Simulation summary

PBEsol+D3(BJ)-ATM run on Cd7Al in Fm-3m finished: bulk modulus B = 73 GPa
AM05 run on AuSO4 (gold(II) sulfate) in I-4 (remark: doubtful: a missing or small moment may come from starting with too little spin, or none) finished: DOS within ~0.2 eV of EF = 0.638 states/eV per atom
evGW0@r2SCAN run on Al2SnSe in I-42d, at 4 GPa finished: theoretical band-gap energy = 1.7 eV
SOGGA11 run on FeB2 (iron diboride) in P6/mmm (remark: doubtful: it relaxed to a cell whose proportions differ from the given one's by over 8%) finished: cell volume per atom = 8 A^3/atom; vs measured: volume 8.12 Å³/atom (diffraction)
r2SCANh run on CTAS (Ca3Al3Si2TaO14) finished: theoretical band-gap energy = 6.2 eV
AM05 run on 3C-SiC in F-43m, -1% biaxial strain in the (111) plane finished: cell volume per atom = 10 A^3/atom; vs measured: unstrained SiC (F-43m): volume 10.35 Å³/atom (diffraction)
HSE03 run on V5RuGe2 in P-4m2, -2.4% uniaxial strain along [100] finished: theoretical band-gap energy = 0.0 eV
CHGNet 0.3.0 (machine-learned potential) run on TaAlSi in P21/m, +1.5% biaxial strain in the (010) plane, other dimensions held finished: strain energy per atom = 5.779 meV atom⁻¹, avg. in-plane stress (+ = tension) = 3.805 GPa
SevenNet-0 (machine-learned potential) run on Rh4Sb4SeS3 in R3 finished: stiffness matrix element C44 = 31.41 GPa, Poisson's ratio νH in the Hill approximation = 0.382, aggregate compressional wave velocity VP = 4.435 km s⁻¹, shear sound speed (polycrystalline) = 1.941 km s⁻¹, θD from the mean sound velocity = 243.2 K
DFT-r2SCAN run on Hf2ZrO in Cc, -0.5% biaxial strain in the (001) plane finished: cell length a = 9.636 Å, unit-cell parameter b = 5.583 Å, cell length c = 6.075 Å, density = 11.13 g/cm^3, average nearest-neighbor distance = 2.243 Å, shortest O–neighbor distance in the first coordination shell = 2.231 Å
B3PW91 run on BiCu2SbS2Cl4 in Amm2 finished: theoretical Eg (direct) = 1.847 eV, median optical transition energy = 6.353 eV
DFT-PBEsol run on Nb2RuMo in P4/mmm (remark: doubtful: differences from other cells or methods may come from unequal k-meshes, smearings or other settings) finished: shear modulus (VRH average) = 98.64 GPa, aggregate Young's modulus Y (VRH) = 261.1 GPa, stiffness matrix element C11 = 421.1 GPa, stiffness matrix element C12 = 170.8 GPa, stiffness matrix element C13 = 150.9 GPa, stiffness matrix element C33 = 432.9 GPa
PBEsol+DMFT run on PbGa3Co4 in P4/mmm finished: largest local d moment surviving at long times in the paramagnet = 0.337 μB, instantaneous d-shell moment (maximum over sites) = 1.396 μB, mass enhancement m*/m = 1.631
DFT-r2SCAN run on Zn4NaAs3 in R-3m, ε_[11-20] = +1.6%, uniaxial finished: cell volume per atom = 20 A^3/atom; vs measured: unstrained Zn4NaAs3 (R-3m): volume 20.61 Å³/atom (200 K, diffraction)
PBEsol+SOC run on Ir2MnHf in Fm-3m finished: magnetic moment = 1.2 μ_B/atom
r2SCAN+D3(BJ) run on beta-InSe in P63/mmc, +1.2% shear strain between [1-100] and [11-20] finished: theoretical Eg (direct) = 0.862 eV; vs measured: unstrained InSe (P63/mmc): band gap 1.34 eV (12 K, photoluminescence)
PET-OMAD-S (machine-learned potential) run on Zn4Cd2Se3S3 in P1 finished: bulk modulus B = 64 GPa
DFT-r2SCAN run on CrCsSb2S7 in C2 (remark: doubtful) finished: hole conductivity effective mass (directional harmonic mean) = 3.478 m₀
r2SCAN-L run on Pt4Ir3Mo in I4/mmm finished: reflectance R at λ = 589 nm = 73.57 %, RI at 589 nm = 2.839, imaginary refractive index (589 nm) = 5.313, RI at 193 nm = 1.181, imaginary refractive index (193 nm) = 1.733
vdW-DF2 run on cadmium tin diphosphide chalcopyrite finished: theoretical Eg (direct) = 0.442 eV; vs measured: band gap 1.17 eV (chalcopyrite, direct, lowest interband transition A)
rVV10 run on 1T-vanadium(IV) selenide in P-3m1, external pressure of 1.5 GPa finished: relative volume variation = -3.514 %
DFT (LDA) run on W6Ti7O30 in P3 finished: cell volume per atom = 12 A^3/atom
DFT-PBEsol run on WTa2SiC4 in P3m1 finished: DOS within ~0.2 eV of EF = 0.489 states/eV per atom
DFT-HSE06 run on SrO2 (strontium dioxide) in I4/mmm, external pressure of 12 GPa finished: relative volume variation = -10.63 %
DFT-HSE06 run on Au6LuY in Pmm2, ε_[001] = -0.75%, uniaxial finished: DOS within ~0.2 eV of EF = 0.299 states/eV per atom, strain energy per atom = 0.334 meV atom⁻¹, uniaxial stress (+ tensile, − compressive) = -0.913 GPa
DFT-HSE06 run on Ge7C in Pmm2, ε_biax = +2% in the (010) plane finished: DOS within ~0.2 eV of EF = 0.021 states/eV per atom
r2SCAN+SOC run on Fe2RuV in P4/mmm (remark: doubtful) finished: DOS within ~0.2 eV of EF = 0.956 states/eV per atom, maximum site-projected spin moment = 2.425 μB, maximum on-site orbital magnetic moment (absolute value) = 0.054 μB
DFT-PBEsol run on MnFeGe in P63/mmc, at 9 GPa finished: DOS within ~0.2 eV of EF = 0.719 states/eV per atom, DOS spin polarization near EF = 2.68 %, maximum site-projected spin moment = 2.165 μB
Stillinger-Weber (force field) run on Zn7S5SeTe in R3m finished: cell volume per atom = 22 A^3/atom
SevenNet-0+D3(BJ) (machine-learned potential) run on C10Br8N2 in P21/c finished: formation energy = 0.3 eV atom⁻¹
WC run on CdSiO3 (cadmium metasilicate) in R-3 finished: bulk modulus B = 185 GPa
GFN1-xTB (tight binding) run on NbMoSe4 in R3m, at 1.5 GPa finished: theoretical band-gap energy = 0.0 eV